According to r2SCAN, Ti substituting for Nb in Ta2NbC3 (space group P-3m1) (1 in 4) has an a of 3.153 Å, a c-axis length of 7.718 Å, an average bond length at the dopant site (6 nearest neighbors) of 2.217 Å and an atomic volume change ΔΩ/Ω_0 of -0.756 %.
According to PBE+D3(BJ), a sheet of VCl3 (space group R-3) (2 layers) has an average nearest-neighbor distance ⟨d_NN⟩ of 2.369 Å, a vertical height h between the lowest and highest atoms of 8.529 Å and a mean interlayer distance of 5.798 Å.
According to PBEsol, orthorhombic Na2 S1 Se2 (space group Cmc2_1) has a ΔH_f of -0.64 eV atom⁻¹.
As measured, InN (P63mc) has a volume of 15.39 Å³/atom (diffraction). At the r2SCAN level, wurtzite InN (space group P6_3mc) shows a V/N of 15.6 Å³/atom.
At the PBE+D3(BJ) level, a 2D sheet of monoclinic Sb1 Sc1 Se1 Te2 (space group Cm) (1 layer) shows a cleaving energy of 0.43 J/m².
At the r2SCAN level, MnP-type PdSi(010) (space group Pnma) (13.8 Å film) shows an E_surf of 1.47 J/m².
According to vdW-DF-C09, neutral V_Mo in hexagonal Mo1 S4 Ta1 (space group P-6m2) (24-atom cell) has an average DOS within approximately ±0.4 eV of the Fermi level of 0.687 states/eV per atom.
According to PBE+D3(BJ), hexagonal Mo1 S1 Se1 (space group P6_3mc) has a V/N of 18.4 Å³/atom.
At the PBE level, S substituting for N (next to 2 Hf and 4 Ti) in Hf3TiC2N2 (space group P4mm) (1 in 8) shows an average DOS within approximately ±0.4 eV of the Fermi level of 0.216 states/eV per atom.
At the PBE level, a (110) film of CoFe (about 10 Å thick) shows a work function of 4.88 eV.
In the lab, Sn (I41/amd) shows a volume of 27.05 Å³/atom (diffraction). According to PBEsol, beta-Sn (space group I41/amd) has a V/N of 26.7 Å³/atom.
According to LDA, a (001) slab of Au (about 10 Å thick) has an average DOS within approximately ±0.2 eV of the Fermi level of 0.293 states/eV per atom.